Calculated properties

When SnZnS2 (space group P-4m2) is calculated with r2SCAN meta-GGA, the volume per atom is 25.6 Å3/atom.
When Ta3TiC4 (space group P4/mmm) is calculated with GGA-PBEsol, the volume per atom is 10.7 Å3/atom.
When half-Heusler ScPdSb is calculated with PET-OMat-S (machine-learned potential), the volume per atom is 21.6 Å3/atom.
As measured, SnO2 (P42/mnm) at ambient pressure has a volume of 11.97 Å³/atom (diffraction). When rutile SnO2 (external pressure of 3 GPa) is calculated with GGA-PBEsol, the volume per atom is 12.1 Å3/atom.
When SrAlGeH (space group P3m1) (+1% biaxial strain in the (0001) plane) is calculated with GGA-PBE, the volume per atom is 20.0 Å3/atom.
When B3 BeSe is calculated with PET-OMAD-S+D3(BJ) (machine-learned potential), the volume per atom is 16.3 Å3/atom.
Experimentally, MgAg2Zn (Fm-3m) has a volume of 16.78 Å³/atom (diffraction). We ran GGA-PBEsol on MgAg2Zn (space group Fm-3m) and found that its volume per atom is 16.2 Å3/atom.
When HfTi3N2 (space group Amm2) is calculated with PET-OMat-S (machine-learned potential), the volume per atom is 13.2 Å3/atom.